First-principles data

crystal; symmetry; case; method; calculated band gap [eV]; measured
magnesium metatitanate (MgTiO3); R-3c; pressurized to 12 GPa; GGA-PBEsol; 2.41; MgTiO3 (R-3) at ambient pressure: band gap 3.7 eV (298 K)
CPb3; Pm; -; r²SCAN+rVV10; 0.00; -
zinc silicon nitride (ZnSiN2); R3m; biaxially strained by -0.8% in the (0001) plane; HSE06@PBE; 2.28; -
As4S3Se3; -; two-dimensional structure, in-plane strain: +1%, biaxial; HSE06@PBE; 1.42; -
CdZnSSe; P3m1; biaxially strained by -1.5% in the (0001) plane; PBE0; 2.44; Cd0.5Zn0.5S0.5Se0.5 (wurtzite, P63mc): band gap 2.45 eV (film, 300 K, optical transmission)
TiSn2S4Se2; P-3m1; +1.6% (0001) biaxial strain, out-of-plane dimension fixed; PBE+D3(BJ); 0.28; -
α-germanium monotelluride; -; biaxially strained by -1.5% in the (11-20) plane; GLLB-SC; 0.39; unstrained GeTe (R3m): optical gap 0.8 eV (crystalline, approximate absorption edge, probably Burstein-shifted above the true gap)
HfSnS4; P-3m1; -; HSE06@PBE; 1.84; -